First-principles data

With EAM (force field), we obtain for Ta1 Zr1 (space group Pm-3m) an atomic volume of 20.2 A^3/atom.
Calculations on Ag1 Ca1 Zn1 (space group C2/m) (under biaxial strain of +0.75% in the (001) plane) with PET-OMAD-S (machine-learned potential) yield an atomic volume of 21.3 A^3/atom.
With r2SCAN meta-GGA, we obtain for As2 Sn1 Te4 (space group I-4m2) an atomic volume of 30.0 A^3/atom.
Calculations on SiSn (space group P63mc) with r2SCAN+SOC yield an atomic volume of 27.3 A^3/atom.
Calculations on Hf1 O6 Sn3 (space group P4/mmm) (under 2 GPa) with MACE-MPA-0 (machine-learned potential) yield an atomic volume of 13.8 A^3/atom.
With PBE+D3(BJ), we obtain for Mo1 S2 Te2 W1 (space group P-6m2) an atomic volume of 20.5 A^3/atom.
Calculations on Cl6 Pb1 Ti1 (space group R3) with PBE+D3(BJ) yield an atomic volume of 27.4 A^3/atom.
With GGA-PBE, we obtain for cubic perovskite SrZrO₃ an atomic volume of 14.4 A^3/atom. When SrZrO3 (Pnma) is measured, the volume is 13.79 Å³/atom (diffraction).
With GGA-PBEsol, we obtain for WMoS6 (space group P4mm) (remark: doubtful: it relaxed to a cell whose proportions differ from the given one's by over 8%) an atomic volume of 28.9 A^3/atom.
Calculations on hcp Ag (space group P6₃/mmc) (initial structure: hcp) with AM05 yield an atomic volume of 16.7 A^3/atom. Experimentally, it has a volume of 17.81 Å³/atom (diffraction).
Calculations on Ga1 N2 Y1 (space group R-3m) with revPBE yield an atomic volume of 12.5 A^3/atom.
With GGA-PBEsol, we obtain for anatase-type SnO₂ (space group I4₁/amd) an atomic volume of 13.8 A^3/atom. Measurements on SnO2 (P42/mnm) find a volume of 11.92 Å³/atom (diffraction).